Calculated properties

- orthorhombic MnFe₂Si₃ in #65, on the lattice of MnFe2Ge3: BEEF-vdW theoretical energy band gap 0.0 eV
- cubic Fe₃Ge in #221, spins up-up-down: r2SCAN meta-GGA theoretical energy band gap 0.0 eV
- MgBeZn2Se4 in I-42m: N12-SX theoretical energy band gap 3.3 eV
- Ti4Mo3 in Cm, -1% biaxial strain in the (010) plane: GGA-PBEsol theoretical energy band gap 0.0 eV
- triclinic As₃SeS₂Cl₃ in #1, P1 order with 53% unlike pairs: r2SCAN-L theoretical energy band gap 1.6 eV
- tetragonal MnFe₃Ni₁₂ in #123, on the lattice of MnPd3Ni12: HISS theoretical energy band gap 0.0 eV
- Pd2CoNi4 in Imm2: HSE06 hybrid DFT theoretical energy band gap 0.0 eV
- Pb4N2HBr in R-3m: HSE06 hybrid DFT theoretical energy band gap 0.0 eV
- monoclinic C₄H₇BrINS₂ in #9: M08-HX theoretical energy band gap 6.0 eV
- orthorhombic ordered Ba₀.₅Sr₀.₅Pb₂O₃ in #38, on the lattice of BaSrSn4O6: rSCAN theoretical energy band gap 1.6 eV
- orthorhombic Cs₄Li₂PBi in #38: HSE06 hybrid DFT theoretical energy band gap 1.3 eV
- monoclinic Mo₅Ru₃Ni₂ in #8, at 2.5 GPa: BEEF-vdW theoretical energy band gap 0.0 eV
- C16F8I2 in P21/c, at 8 GPa: PBEsol+D3 theoretical energy band gap 1.9 eV
- cubic Cs₃SO₄H in #215: MGGAC theoretical energy band gap 3.8 eV
- cubic La₃Cu₃Sb₄ in #220, +1.5% biaxial strain in the (110) plane: TASK theoretical energy band gap 0.6 eV
- hexagonal V₂AlN in #194: HSE06 hybrid DFT theoretical energy band gap 0.0 eV
- tetragonal CaIr₂In₂ in #139, +1% uniaxial strain along [001]: v2-sregTM theoretical energy band gap 0.0 eV
- ordered GeSe₀.₅Te₀.₅, ultrathin sheet, -0.75% biaxial strain in its plane: HLE17 theoretical energy band gap 1.0 eV
- cubic SrSiO₃ in #221: r2SCAN0 theoretical energy band gap 6.3 eV
- orthorhombic HIrS₂ in #31: r2SCAN+rVV10 theoretical energy band gap 0.9 eV
- orthorhombic ScGe₂ in #63, -0.8% biaxial strain in the (001) plane: rev-vdW-DF2 theoretical energy band gap 0.0 eV [expt.: unstrained ScGe2 (Cmcm): band gap = 0 eV (a metal, no gap)]
- mawsonite Cu₆Fe₂SnS₈, -1.5% biaxial strain in the (001) plane: HSE06 hybrid DFT (remark: not the ground state) theoretical energy band gap 0.0 eV
- triclinic C₈H₁₆N₂O₈S₂ in #2, at 2 GPa: DD-RSH-CAM theoretical energy band gap 6.7 eV
- B1 CaO, -1.2% biaxial strain in the (110) plane: r2SCAN meta-GGA theoretical energy band gap 4.1 eV [expt.: unstrained CaO (rocksalt, Fm-3m): band gap = 6.9 eV]
- tetragonal Pd₅AuSb in #123: HSE06 hybrid DFT theoretical energy band gap 0.0 eV
- PbMn2F6 in P-31m, spins alternating (11-20) planes: HSE06 hybrid DFT theoretical energy band gap 4.7 eV
- tetragonal FePtGa₂ in #123, on the lattice of FeNiGa2: v2-sregTM theoretical energy band gap 0.0 eV
- V3Te in I-42m: TM theoretical energy band gap 0.0 eV
- orthorhombic WMoRuIr₅ in #25: HSEsol theoretical energy band gap 0.0 eV
- rhombohedral ordered Cd₀.₅Zn₀.₅S₀.₅Se₀.₅ in #160: HSE06 hybrid DFT theoretical energy band gap 1.8 eV [expt.: Cd0.5Zn0.5S0.5Se0.5 (wurtzite, P63mc): band gap = 2.43 eV (film, 300 K, optical transmission)]
- InGa4Al2As7 in R3m, on the lattice of InGa4Al2P7: SCAN theoretical energy band gap 1.1 eV
- Y2P in P4/nmm: r2SCAN meta-GGA theoretical energy band gap 0.0 eV